Computed values

formula & space group & case & method & result & experimental value \\
\hline
Ca4YO4N & I4/m & - & r2SCAN & density 3.87 g/cm³; energy above competing phases 45 meV/atom; cohesive energy 5.78 eV/atom & - \\
orthorhombic (H$_3$O)LiSO$_4$ & #33 & point defect V$_{O}$ (q = 0) & r2SCAN & change of the net moment by a vacancy 0.00 μB & - \\
α-aluminum(III) oxide & - & - & HSE06 & calculated least direct gap 8.16 eV; density 4.00 g/cm³; energy above competing phases -342 meV/atom & band gap 8.8 eV, density 3.9 g/cm³ (corundum, sapphire) \\
monoclinic As$_4$Se$_3$S$_3$ & #8 & temperature: 300, doping: 20 & r2SCAN & complexity factor with 10²⁰ electrons per cm³ at 300 K 3.6; ratio of the best axis's peak power factor with electrons at 300 K to the worst axis's at that doping 16.1; complexity factor with 10²⁰ holes per cm³ at 300 K 3.8; ratio of the best axis's peak power factor with holes at 300 K to the worst axis's at that doping 2.6 & - \\